Calculated properties

| Formula | Space group | System | Theory | Remark | Volume [Å³/atom] | measured |
|---|---|---|---|---|---|---|
| Na (elemental sodium) | Im$\bar{3}$m | started as bcc | DFT-PBE | - | 38 | volume = 37.98 Å³/atom (78 K, diffraction) |
| K$_{8}$TeSe$_{3}$ | Pm$\bar{3}$m | - | PBEsol+D3(BJ) | - | 36 | - |
| rock-salt TaC | Fm-3m | - | CHGNet 0.3.0 (machine-learned potential) | - | 11 | volume = 11.04 Å³/atom (diffraction) |
| Al$_{2}$PAs | P3m1 | +1.2% biaxial strain in the (11-20) plane | DFT-PBE | - | 23 | - |
| β-CuPd | - | -2.4% biaxial strain in the (001) plane | DFT-PBEsol | - | 13 | unstrained CuPd (Pm-3m): volume = 13.34 Å³/atom (diffraction) |
| In (indium metal) | I4/mmm | - | DFT-PBEsol | - | 26 | volume = 26.02 Å³/atom (diffraction) |
| Al$_{3}$CuPt | P3m1 | - | PW91 | - | 16 | - |
| marcasite-type osmium diphosphide | - | - | DFT-PBE | - | 15 | volume = 14.45 Å³/atom (120 K, diffraction) |
| B$_{3}$N$_{2}$P | I$\bar{4}$m2 | - | MACE-MPA-0+D3(BJ) (machine-learned potential) | doubtful: it relaxed to a cell whose proportions differ from the given one's by over 8% | 7 | - |
| AlBAs2 | P-4m2 | +1% biaxial strain in the (001) plane | DFT-PBEsol | - | 18 | - |
| Al$_{4}$P$_{3}$N | P$\bar{4}$3m | - | PET-OMAD-S (machine-learned potential) | - | 17 | - |
| PtIr$_{3}$ | Pm$\bar{3}$m | - | DFT-PBEsol | - | 14 | - |
| InGaN2 | I-42d | - | DFT-PBEsol | - | 13 | - |
| CuAu-ordered Ga2AsP | P-4m2 | - | MS2 | - | 22 | - |
| CsCl-type MgY | - | - | DFT-PBEsol | - | 27 | volume = 27.20 Å³/atom (diffraction) |
| MoW$_{3}$ | P4$_{2}$/mmc | - | DFT-r2SCAN | - | 16 | - |
| InAs (indium monoarsenide) | - | at 1.5 GPa | GFN1-xTB (tight binding) | - | 27 | InAs (F-43m) at ambient pressure: volume = 27.79 Å³/atom (diffraction) |
| B2NP | P3m1 | +0.8% uniaxial strain along [1-100] | GFN1-xTB (tight binding) | - | 9 | - |
| sphalerite (zinc monosulfide) | - | - | PET-OMAD-S (machine-learned potential) | - | 19 | volume = 19.78 Å³/atom (diffraction) |
| Cs$_{4}$IBr$_{3}$ | Im$\bar{3}$m | - | DFT-PBEsol | - | 40 | - |
| SrCAs$_{2}$ | R$\bar{3}$m | - | PET-OMat-S (machine-learned potential) | - | 35 | - |
| Au | Fm-3m | -2% biaxial strain in the (001) plane | DFT-PBE | - | 18 | unstrained Au (Fm-3m): volume = 16.96 Å³/atom (diffraction) |
| GaInO$_{3}$ II | - | at 6 GPa | DFT-PBEsol | - | 11 | GaInO3 (P63/mmc) at ambient pressure: volume = 11.42 Å³/atom (diffraction) |
| BN (boron nitride) | P$\bar{6}$m2 | -1.5% biaxial strain in the (0001) plane | rev-vdW-DF2 | - | 9 | unstrained BN (F-43m): volume = 5.91 Å³/atom (diffraction) |
| Pt (platinum) | - | +3% uniaxial strain along [110] | MACE-MPA-0 (machine-learned potential) | - | 16 | unstrained Pt (Fm-3m): volume = 15.09 Å³/atom (diffraction) |
| 3C-carborundum | - | +4.5% biaxial strain in the (110) plane | PET-OMat-S (machine-learned potential) | - | 11 | unstrained SiC (F-43m): volume = 10.35 Å³/atom (diffraction) |
| GaAlN2 | P4/mmm | +1.2% biaxial strain in the (001) plane | PET-OMat-S (machine-learned potential) | - | 9 | - |
| TaNbC | P3m1 | 1 + 1 superlattice | PET-OMat-S (machine-learned potential) | - | 14 | - |
| marcasite-type RuTe2 | Pnnm | - | DFT-PBEsol | - | 23 | volume = 22.66 Å³/atom (diffraction) |
| Ni2Ga3 | P-3m1 | - | DFT-r2SCAN | - | 14 | volume = 13.89 Å³/atom (diffraction) |
| ZrSiC$_{2}$ | P3m1 | +1.2% uniaxial strain along [11-20] | PET-OMat-S (machine-learned potential) | - | 14 | - |
| Pb$_{3}$SnTe$_{4}$ | Pm$\bar{3}$m | - | DFT-PBEsol | - | 33 | - |